{"formula": "LaPO3", "sg": "#160", "case": "using the LaAsO3 cell parameters", "xc": "HSE06", "theoretical band gap [eV]": 4.6}
{"formula": "Ba2SrCaAg", "sg": "#123", "xc": "r2SCAN", "volume [Å³/atom]": 52}
{"formula": "Cs3ClI2", "sg": "#164", "xc": "TM", "electron effective mass [m_e]": 0.38}
{"formula": "α-beryllium oxide", "experiment": "static permittivity 7 (ceramic, at 10 MHz)", "xc": "LDA", "static dielectric constant": 7}
{"formula": "CaCr2As2", "sg": "P-3m1", "xc": "PBEsol", "remark": "not the ground state", "magnetic moment [μB/atom]": 1.3}
{"formula": "Hf4RhCd", "sg": "P4/mmm", "xc": "r2SCAN", "resistivity at 300 K [μΩ cm]": 32}
{"formula": "lithium hafnium chloride", "sg": "#148", "xc": "SevenNet-l3i5+D3(BJ) (machine-learned potential)", "formation energy [eV/atom]": -2.0}
{"formula": "CrPt2Pd", "sg": "#123", "xc": "SevenNet-l3i5 (machine-learned potential)", "volume [Å³/atom]": 15}
{"formula": "europium dicarbide", "sg": "#139", "case": "(001)-plane biaxial strain: +2%", "experiment": "unstrained EuC2 (C2/c): highest zone-centre phonon 1837 cm⁻¹ (powder, Raman)", "xc": "r2SCAN", "remark": "without LO-TO splitting", "highest zone-center phonon [cm-1]": 1811}
{"formula": "Nb2Ru", "sg": "#140", "xc": "OFR2", "theoretical band gap [eV]": 0.0}
{"formula": "Lu2PbF2", "sg": "#166", "xc": "rVV10", "formation energy [eV/atom]": -2.0}
{"formula": "tetragonal scheelite bismuth vanadate", "case": "(001)-plane biaxial strain: +2%, cell clamped out of plane", "xc": "PBEsol", "energy relative to the unstrained cell [meV/atom]": 9.846, "mean in-plane stress, positive in tension [GPa]": 5.960}